First-principles data

ordered Sc₀.₈In₀.₂N (R3̄m) was studied in r²SCAN+rVV10, where its incompressibility equals 212 GPa.
Within r²SCAN+U, Ruddlesden-Popper Fe₂Sr₃O₆ is found to have an αV/3 (r2SCAN+U, full QHA, 300 K) of 12.6 ×10⁻⁶ K⁻¹, a percentage of the positive CTE contribution offset by negative-Grüneisen modes at 300 K (r2SCAN+U) of 0.00 %, a lowest principal coefficient of thermal expansion at 300 K from r2SCAN+U of 11.0 ×10⁻⁶ K⁻¹ and a r2SCAN+U maximum principal thermal expansivity at 300 K of 13.6 ×10⁻⁶ K⁻¹. Measurements on Fe2Sr3O6 (I4/mmm) find a linear thermal expansion coefficient of 20 10⁻⁶/K (Ruddlesden-Popper, 298 to 1173 K, oxygen-excess).
Within DD-RSH-CAM, as a correction to r²SCAN+rVV10, the (0001) surface plane of GaGeH₃CO₃ (R3̄) is found to have an ionisation energy (DD-RSH-CAM) of 8.58 eV and an electron affinity χ calculated with DD-RSH-CAM of 0.57 eV.
AgNb3Se6 (Cmc21) was studied in r2SCAN, where its formation enthalpy equals -0.9 eV per atom.
The (103) surface plane of Ta₂Si (I4/mcm) was studied in r2SCAN, where its work function Φ equals 4.1 eV.
Ag₃Ca₂SbO₆ (C2/m) was studied in HSE06, where its formation enthalpy equals -1.6 eV per atom.
The (100) surface of CsSnCl3 (Pnma) was studied in r²SCAN+rVV10, where its ionization potential equals 5.2 eV. In experiments on CsSnCl3 (Pm-3m), the ionisation energy is 6.44 eV (film, UPS aligned with DFT DOS).
The (001) surface plane of WZr₂CaO₈ (I4̄2m) was studied in r2SCAN, where its surface energy σ equals 0.7 J m-2.